GGA-PBE predicts that MoC (P63mc) has a mean density of states in a window of roughly ±0.2 eV centred on E$_F$ of 0.427 states/eV per atom.
revPBE predicts that orthorhombic Pt$_3$Zn$_3$Si$_2$ (Pmmm, orthorhombic) (at 8 GPa) (remark: doubtful: the k-mesh, or the interpolation on it, may be too coarse) has a mean density of states in a window of roughly ±0.2 eV centred on E$_F$ of 0.274 states/eV per atom.
PET-OMAD-S (machine-learned potential) gives monoclinic SnMgC$_2$N$_4$ (C2/m, monoclinic) a bulk elastic modulus of 79 GPa.
GGA-PBE gives baddeleyite TiO$_2$ a V/N of 10.0 Å^3/atom. Experiment gives TiO2 (P21/c) a volume of 8.68 Å³/atom (diffraction).
PW91 gives ZrWN2 (R-3m) a mean density of states in a window of roughly ±0.2 eV centred on E$_F$ of 0.475 states/eV per atom and an average electron speed at the Fermi level of 5.940 10⁵ m/s.
PET-OMat-S (machine-learned potential) predicts that trigonal ZnPbSSe (P3m1, trigonal) has an E$_{form}$ of -0.52 eV per atom.
GGA-PBEsol predicts that orthorhombic ZrHfO$_4$ (Cmmm, orthorhombic) (at 12 GPa) has a V/N of 11.9 Å^3/atom.
r²SCAN gives TlCuMnO2 (Pnma) a largest on-site spin moment of 4.120 Bohr magnetons.
GGA-PBEsol gives tetragonal BiLi$_2$AsO$_6$ (P4/m, tetragonal) (remark: doubtful) a mean density of states in a window of roughly ±0.2 eV centred on E$_F$ of 0.116 states/eV per atom.
PBE+D3(BJ) predicts that TaW2MoSe8 (Pmm2) has a unit-cell parameter a of 3.318 Å, a unit-cell parameter b of 12.66 Å, a c of 5.752 Å, a crystal density of 8.774 g/cm³, a mean NN distance of 2.542 Å and a shortest center-to-vertex distance in the Mo coordination polyhedron of 2.537 Å.
PET-OMat-S+D3(BJ) (machine-learned potential) gives monoclinic MnCdS$_2$ (Cm, monoclinic) (+2.4% uniaxial strain along [100], other dimensions held) a strain energy of 3.375 meV atom⁻¹ and a uniaxial stress (+ tensile, − compressive) of 1.944 GPa.
GGA-PBEsol predicts that rhombohedral AlGa$_7$N$_2$As$_6$ (R3, rhombohedral) has an E$_{form}$ of -0.21 eV per atom.